Simulation summary

SD-Li2PNO2
functional: r²SCAN
lowest optical phonon at the zone centre (negative if imaginary): 202.7 cm⁻¹
mean electronic relative permittivity: 2.854
long-wavelength refractive index (mean over directions): 1.689

NaCO2 (P21/c, no. 14), +1% strain along [010], no Poisson relaxation
functional: GGA-PBEsol
static permittivity: 6.0

TiAl (P4/nmm, no. 129), +3% axial strain in the [110] direction
functional: r²SCAN
density of states within about 0.2 eV of the Fermi level: 0.894 states/eV per atom
uniaxial stress, positive in tension: 1.570 GPa

layered perovskite Li2SrTa2O7 (I4/mmm, no. 139), +3% axial strain in the [001] direction
functional: GW (G0W0 from PBE)
calculated smallest direct gap: 4.204 eV
experiment: Li2SrTa2O7 (Cmcm): optical gap = 3.9 eV (roughly, at an unstated temperature, by diffuse reflectance, on a powder)

ordered Cd0.25Zn0.75O (Cm, no. 8), biaxially strained by +1% in the (100) plane
functional: GGA-PBEsol
lattice constant a: 22.02 Å
lattice constant b: 3.335 Å
lattice constant c: 5.855 Å
density: 5.962 g/cm³
mean distance to the nearest neighbour: 1.998 Å
shortest distance from Cd to its first shell of neighbours: 2.154 Å

Pb2TiSnO6 (Pmm2, no. 25), biaxially strained by +1.5% in the (100) plane
functional: GGA-PBE
energy relative to the unstrained cell: 2.556 meV/atom
mean in-plane stress, positive in tension: 2.114 GPa

WS2 (P63/mmc, no. 194), -1% axial strain in the [11-20] direction
functional: GFN1-xTB (tight binding)
lowest optical phonon at the zone centre (negative if imaginary): 22.46 cm⁻¹

La2ScAlO6 (I4/m), -1% uniaxial strain along [100]
functional: GGA-PBEsol
hole mass (harmonic mean over directions): 0.949 m_e
energy relative to the unstrained cell: 0.991 meV/atom
uniaxial stress, positive in tension: -2.488 GPa

MgCdZnTe3 (P3m1, no. 156), biaxially strained by +1% in the (0001) plane
functional: GGA-PBE
hole mass (harmonic mean over directions): 0.228 m_e
energy relative to the unstrained cell: 1.392 meV/atom
mean in-plane stress, positive in tension: 0.662 GPa

SrTiO3 (P4/mbm, no. 127)
functional: PW91
calculated smallest direct gap: 1.970 eV
experiment: SrTiO3 (cubic perovskite, Pm-3m): smallest direct gap = 3.75 eV (Γ-Γ)

NbW2TiO8 (Cmmm)
functional: PET-OMat-S (machine-learned potential)
remark: doubtful: it relaxed to a cell whose proportions differ from the given one's by over 8%; without LO-TO splitting
top optical phonon: 704 cm-1

CdSnP2 (I-42d, no. 122), at the lattice parameters of ZnSnP2
functional: MACE-MPA-0 (machine-learned potential)
remark: without LO-TO splitting
top optical phonon: 369 cm-1